Ta3Si4 (space group I4/mmm)
functional: HISS+SOC
computed energy gap: 0.00 eV

LaNbSe4 (space group C2/c)
functional: MACE-MPA-0 (machine-learned potential)
volume: 27.2 Å^3/atom

ZnCd3STe3 (space group R3m)
functional: PBEsol+U
volume: 30.0 Å^3/atom

CrVO4-type gallium orthophosphate
functional: r2SCAN
remark: without LO-TO splitting
highest optical phonon frequency at Γ: 1161 cm-1

Ti3NbSi8 (space group Cm)
functional: PBEsol
electronic DOS in a window of about ±0.4 eV centered on the Fermi energy: 0.347 states/eV per atom
G_H: 111.3 GPa
isotropic Young's modulus in the Voigt–Reuss–Hill (VRH) scheme: 267.3 GPa
maximum phonon frequency at Γ (simulation cell): 464.0 cm-1
enthalpy of mixing ΔH_mix from the Cmcm end members NbSi2 and TiSi2: -2.712 meV/atom
Poisson's ratio (Voigt–Reuss–Hill average): 0.201

MnCo2Sn3 (space group Cmmm), (100) biaxial strain, ε = +1%
functional: PET-OMat-S (machine-learned potential)
volume: 18.3 Å^3/atom

LaPd2In (space group R-3m)
functional: PBEsol
volume: 21.5 Å^3/atom
measured: LaPd2In (P63/mmc): volume = 21.84 Å³/atom (293 K, diffraction)

Ag2HgSiS2Se2 (space group C2)
functional: rev-vdW-DF2
computed energy gap: 0.38 eV

InSiS3 (space group P-31m), (0001) biaxial strain, ε = -1%
functional: rVV10
computed energy gap: 1.01 eV

Zr2Co (space group I4/mmm)
functional: N12
ΔE_f: -0.21 eV atom⁻¹
measured: Zr2Co (I4/mcm): formation enthalpy = -79.19 kJ/mol (298 K, direct synthesis calorimetry)

Cs2KCo3Se6 (space group C2/m)
functional: HSE06
D_calc: 5.765 g/cm3
mean nearest-neighbor separation: 2.678 angstrom
unit-cell parameter a: 6.424 angstrom
lattice parameter b: 11.13 angstrom
lattice parameter c: 7.993 angstrom
lattice parameter β (conventional cell): 105.6 °

HfAuCu4 (space group F-43m), under an applied pressure of 8 GPa
functional: r2SCAN
lowest zone-center optical phonon frequency (negative if imaginary): 115.2 cm-1

PbSbO2I (space group P21/m)
functional: HSE06
mean bond length at the I site for 10-fold coordination: 3.711 angstrom

K2BaPtO4 (space group I-4m2)
functional: r2SCAN
unit-cell parameter a: 6.289 angstrom
lattice parameter c: 7.010 angstrom
D_calc: 5.686 g/cm3
mean nearest-neighbor separation: 2.229 angstrom

Ti2CAs (space group R-3m)
functional: PBEsol
remark: doubtful
bare c-axis plasma frequency ω_p,c: 3.216 eV
ρλ product along [001]: 15.30 10⁻¹⁶ Ω m²

Cu2InBTe2Se2 (space group P1)
functional: optB88-vdW
remark: doubtful: it includes the strain energy of another functional's geometry
ΔE_f: -0.12 eV atom⁻¹

Li2SnGeS4 (space group I-42m)
functional: LDA
remark: doubtful: it includes the strain energy of another functional's geometry
ΔE_f: -0.88 eV atom⁻¹

CaGa2SiN4 (space group I-42m)
functional: PBEsol
static relative permittivity: 11.9

CSi5 (space group C2/m)
functional: optB88-vdW
ΔE_f: 0.15 eV atom⁻¹

BaCaPBr (space group R3m)
functional: HSE06
computed energy gap: 2.12 eV

magnesium telluride (space group F-43m), ε_[001] = -1.2%, uniaxial
functional: r2SCAN
D_calc: 3.751 g/cm3
mean nearest-neighbor separation: 2.795 angstrom
smallest first-neighbour distance of magnesium: 2.795 angstrom
distance from Mg to its farthest first-shell neighbor: 2.795 angstrom
mean strain normal to the load axis: 0.464 %
measured: unstrained MgTe (phase not stated): density = 3.86 g/cm³ (hexagonal)

AlB4Sb5 (space group R3m)
functional: PET-OMat-S (machine-learned potential)
elastic tensor component C44: 44.17 GPa
Poisson's ratio (Voigt–Reuss–Hill average): 0.235
empirically estimated Vickers hardness: 7.752 GPa
longitudinal sound velocity v_l (polycrystalline): 5.166 km s⁻¹
v_t (polycrystal): 3.041 km s⁻¹
Debye temperature Θ_D from the average sound velocity: 367.8 K

VTa4MoC6 (space group P-3m1)
functional: PET-OMAD-S (machine-learned potential)
compression modulus: 304 GPa

ordered Sc0.75Ga0.25N (space group Cmmm)
functional: PBEsol
lowest zone-center optical phonon frequency (negative if imaginary): 98.72 cm-1
κ_l,avg (300 K): 7.327 W/m·K
directionally averaged lattice thermal conductivity at room temperature without isotope scattering: 7.336 W/m·K